First-principles data

When magnesium nitride chloride (Mg$_{2}$NCl) [R$\bar{3}$m, no. 166] is calculated with r2SCAN meta-GGA, the theoretical density is 2.920 g cm⁻³, the mean distance to the closest neighbouring atom is 2.296 Å, the length of lattice vector a is 3.293 Å, the c is 17.82 Å and the Mg-site bond length averaged over the 3 nearest neighbours is 2.149 Å. As measured, it has a = 3.299, c = 17.857 Å (powder X-ray diffraction).